Simulation summary

formula  symmetry  system  functional  mean atomic volume [Å3/atom]  expt.
Pb4SSeTe2  Pmmm  -  r²SCAN  31.7  -
ZnPbHg$_{6}$Te$_{8}$  Pm, No. 6  -  PET-OMAD-S (machine-learned potential)  34.9  -
Li$_{2}$MnSiSe$_{4}$  I$\bar{4}$2m, No. 121  -  r²SCAN  23.1  -
LaY$_{3}$Zn$_{3}$Ga  R3m, No. 160  R3m ordering, 25% unlike pairs  SevenNet-0 (machine-learned potential)  23.9  -
SrZnIn$_{3}$  I4mm, No. 107  -  SevenNet-0 (machine-learned potential)  27.0  -
LiYbCd  P-6m2  -4.5% uniaxial strain along [11-20]  SevenNet-l3i5 (machine-learned potential)  25.6  -
CoNi$_{3}$SiGe  P$\bar{6}$m2, No. 187  -  r²SCAN  11.0  -
Al$_{6}$Ge$_{5}$  R$\bar{3}$c, No. 167  -  MACE-MPA-0 (machine-learned potential)  20.7  -
PtSbS  P2$_{1}$3, No. 198  under an applied pressure of 6 GPa  LAK  20.4  -
Ta$_{4}$ReWMnCr  Pmm2, No. 25  -  HSE06  15.5  -
V$_{4}$MoSi$_{3}$  Cmmm, No. 65  under an applied pressure of 2 GPa  PBEsol  12.9  -
Zr$_{2}$Hf$_{2}$PtSe$_{10}$  P3m1, No. 156  +1.5% uniaxial deformation along [11$\bar{2}$0]  rev-vdW-DF2  24.5  -
CdHg$_{5}$S$_{2}$Te$_{4}$  P3m1, No. 156  -  PBEsol  31.4  -
antiperovskite Sc3InN  Pm-3m  at 4.5 GPa  r2SCAN-L  17.0  Sc3InN (Pm-3m) at ambient pressure: volume = 17.60 Å³/atom (diffraction)
strontium hexafluorozirconate (SrZrF$_{6}$)  R$\bar{3}$, No. 148  -  PET-MAD-S 1.6 (machine-learned potential)  21.6  -
SnSb$_{2}$O$_{6}$  C2/c, No. 15  -  r²SCAN  12.8  -
Sc$_{2}$AsTe  R$\bar{3}$m, No. 166  +1% uniaxial deformation along [11$\bar{2}$0]  r²SCAN  23.0  -
skippenite (Bi2Se2Te)  R-3m  +2.4% uniaxial strain along [0001]  PET-MAD-S 1.6+D3(BJ) (machine-learned potential)  31.1  unstrained Bi2Se2Te (R-3m): volume = 29.43 Å³/atom (diffraction)
brownmillerite-type dicalcium aluminate  -  under an applied pressure of 2 GPa  r²SCAN  11.2  -
ordered IrGe$_{0.5}$Si$_{0.5}$  P4/nmm, No. 129  -  PBEsol  14.3  -
Ag6CdGa  P4/mmm  -  OFR2  17.0  -
Pb$_{3}$HgTe$_{4}$  P4/mmm, No. 123  -  PBEsol  31.7  -
MoPSb  Cmc2$_{1}$, No. 36  -  r²SCAN  17.9  -
Ba$_{4}$GeTeIBr  Imma, No. 74  Imma ordering, 100% unlike pairs  vdW-DF2  45.7  -
MgZn$_{4}$STe$_{4}$  I$\bar{4}$m2, No. 119  -  vdW-DF-C09  27.7  -
GaAlB$_{2}$As$_{4}$  Amm2, No. 38  -  HSE06  17.9  -
PdAgF4  C2/m  -  vdW-DF-C09  14.4  -
phosphoric acid (H$_{3}$PO$_{4}$)  Cm, No. 8  -  r2SCAN+D3(BJ)  8.7  H3PO4 (P212121): volume = 8.37 Å³/atom (295 K, diffraction)
Nb$_{8}$Pb  I4/mmm, No. 139  -  PET-OMAD-S (machine-learned potential)  18.3  -
AlNb$_{2}$Mo  Immm, No. 71  -  LDA  16.1  -
Ni$_{8}$CuAu$_{3}$  P$\bar{6}$m2, No. 187  -  PET-OMat-S (machine-learned potential)  13.0  -
K2ScRuO6  Fm-3m  -  LDA  12.1  -